Simulation summary

Task: estimate the GGA-PBEsol result for InAl2AsSb2 in Cm (on the lattice of GaAl2AsSb2).
Answer: G_H 28.08 GPa, Young's modulus (Voigt–Reuss–Hill average) 74.53 GPa, polycrystalline Poisson's ratio ν (Hill average) 0.327, longitudinal sound velocity v_l (polycrystalline) 4.655 km/s and shear sound speed (polycrystalline) 2.360 km/s

Experimentally, MgLu (Pm-3m) has a = 3.7 Å (diffraction).
Q: What does LDA give for MgLu in Pm-3m?
A: The cell length a is 3.615 Å, the theoretical density is 7.002 g/cm3 and the ⟨d_NN⟩ is 3.131 Å.

Q: What does GGA-PBEsol give for ZrCoGe2Si2 in C2?
A: The theoretical density is 6.489 g/cm3, the ⟨d_NN⟩ is 2.578 Å, the cell length a is 4.894 Å, the lattice constant b is 8.242 Å, the c lattice constant is 5.044 Å and the conventional unit cell angle β is 117.8 degrees.

Q: What does LDA give for a sheet of GeSb2Se4 (remark: doubtful)?
A: The ionization potential is 5.71 eV.

Task: estimate the LDA result for AgGaOTe in R3m (at 2 GPa) (remark: doubtful).
Answer: ⟨v_F⟩ 6.252 10⁵ m/s

Q: What does LDA give for Co2Pd in P-3m1 (-0.75% biaxial strain in the (0001) plane)?
A: The volume per atom is 11.5 A^3/atom.

When unstrained ZnS (F-43m) is measured, the highest zone-centre phonon is 277 cm⁻¹ (Raman scattering at room temperature).
Q: What does GGA-PBEsol give for wurtzite ZnS in P63mc (+2.4% uniaxial strain along [11-20]) (remark: without LO-TO splitting)?
A: The highest optical phonon frequency at Γ is 334 cm⁻¹.

Task: estimate the GGA-PBE result for ordered Ta0.4Nb0.6N in P-6m2 (-1.5% biaxial strain in the (0001) plane).
Answer: cell length a 2.913 Å, c lattice constant 14.53 Å, theoretical density 11.06 g/cm3, ⟨d_NN⟩ 2.219 Å, shortest Nb–X distance (X in the first shell) 2.221 Å and longest Nb–neighbour distance in the first coordination sphere 2.229 Å

Q: What does GGA-PBE give for CdZnO2 in P3m1 (+0.5% biaxial strain in the (0001) plane)?
A: The lowest zone-centre optic mode frequency (negative when imaginary) is 70.06 cm⁻¹.

Experiment gives unstrained TiO2 (rutile, P42/mnm) a smallest direct gap of 3.2 eV.
Q: What does GGA-PBEsol give for rutile TiO2 in P42/mnm (-1.2% uniaxial strain along [001])?
A: The calculated min. direct gap is 1.768 eV.

Q: What does GGA-PBEsol give for TaNdO4 in P2/c (+2% biaxial strain in the (010) plane, other dimensions held)?
A: The ⟨d_NN⟩ is 2.015 Å, the shortest Ta–X distance (X in the first shell) is 1.892 Å and the longest Ta–neighbour distance in the first coordination sphere is 2.190 Å.

Task: estimate the revTPSS result for Al2PSb in P3m1.
Answer: volume per atom 24.7 A^3/atom

Task: estimate the GGA-PBEsol result for Ti8C5 in R-3m (+1.5% biaxial strain in the (0001) plane).
Answer: N(E) within ~0.4 eV of E_F 0.495 states/eV per atom, strain energy E_s 7.059 meV/atom and average in-plane stress (tensile positive) 6.088 GPa

Task: estimate the MACE-MPA-0 (machine-learned potential) result for Ni3Pd3GeSi2 in P-6.
Answer: formation energy -0.57 eV per atom

Q: What does GGA-PBE give for NbTaLi2O6 in R3 (+2.4% shear strain between [0001] and [1-100])?
A: The calculated bandgap is 4.09 eV.

Q: What does GGA-PBEsol give for Ge5Si9 in Imm2 (+2.25% shear strain between [100] and [001])?
A: The strain energy E_s is 2.302 meV/atom and the shear stress component is 1.566 GPa.

Q: What does GGA-PBEsol give for Ni3Pd3FeMn in P4mm (-1% biaxial strain in the (001) plane)?
A: The relative change in the (001) interplanar spacing is 1.221 %.

Task: estimate the GGA-PBE result for pyrite-type NiS2 in Pa-3.
Answer: N(E) within ~0.4 eV of E_F 0.730 states/eV per atom

Task: estimate the LDA result for TiZrPb2O6 in Pmm2 (+2.4% biaxial strain in the (010) plane).
Answer: directional harmonic mean hole mass ⟨1/m_h*⟩⁻¹ 0.482 m_0, strain energy E_s 9.420 meV/atom and average in-plane stress (tensile positive) 4.485 GPa

Q: What does GGA-PBE give for TiSiO4 in I41md (-0.75% biaxial strain in the (100) plane)?
A: The volume per atom is 9.2 A^3/atom.

Q: What does GGA-PBEsol give for La2PtO4 in I4/mmm?
A: The volume per atom is 14.6 A^3/atom.

Task: estimate the LDA result for CoAuRuAl in Pmmm (at 9 GPa).
Answer: N(E) within ~0.2 eV of E_F 1.211 states/eV per atom, ⟨v_F⟩ 2.134 10⁵ m/s, spin polarization near E_F -46.75 % and maximum site-projected spin moment 1.356 μ_B

Q: What does HSE06@PBE give for SrLa2SnO6 in P21/c (at 1.5 GPa)?
A: The calculated bandgap is 3.49 eV.

Q: What does MEAM (force field) give for MnFe2Ni9 in P-3m1 (-0.75% uniaxial strain along [1-100])?
A: The volume per atom is 11.2 A^3/atom.